Task: estimate the HSE06 result for Cu2HgGeSe3S (Cm).
Answer: volume 22.6 Å³/atom

Experiment gives InGaO3 (P63/mmc) a volume of 11.42 Å³/atom (diffraction).
Q: What does r²SCAN+rVV10 give for hexagonal InGaO3 (P63/mmc)?
A: The volume is 11.4 Å³/atom.

In experiments on BaAg2Sn2 (I4/mmm), the volume is 26.26 Å³/atom (diffraction).
Task: estimate the r²SCAN result for BaAg2Sn2 (I4/mmm).
Answer: volume 27.1 Å³/atom

Q: What does r²SCAN+U give for orthorhombic CaCo2O4 (Pmmn)?
A: The volume is 10.7 Å³/atom.

Q: What does r²SCAN give for orthorhombic AgGaTeSe (I212121)?
A: The volume is 27.7 Å³/atom.

Q: What does PBEsol give for Sr3AgZn (P21/m)?
A: The volume is 33.7 Å³/atom.

Q: What does HSE06+D3 give for orthorhombic BiAsSe3 (Pnma)?
A: The volume is 24.7 Å³/atom.

Task: estimate the r²SCAN+U result for tetragonal PbMg30FeO32 (P4/mmm).
Answer: volume 9.7 Å³/atom